DFT results

Formula  System  Functional  Volume [Å³/atom]  experimental value
cubic perovskite europium(II) titanate  +2% uniaxial strain parallel to [110]  CHGNet 0.3.0 (machine-learned potential)  12.3  unstrained EuTiO3 (Pm-3m): volume = 11.91 Å³/atom (diffraction)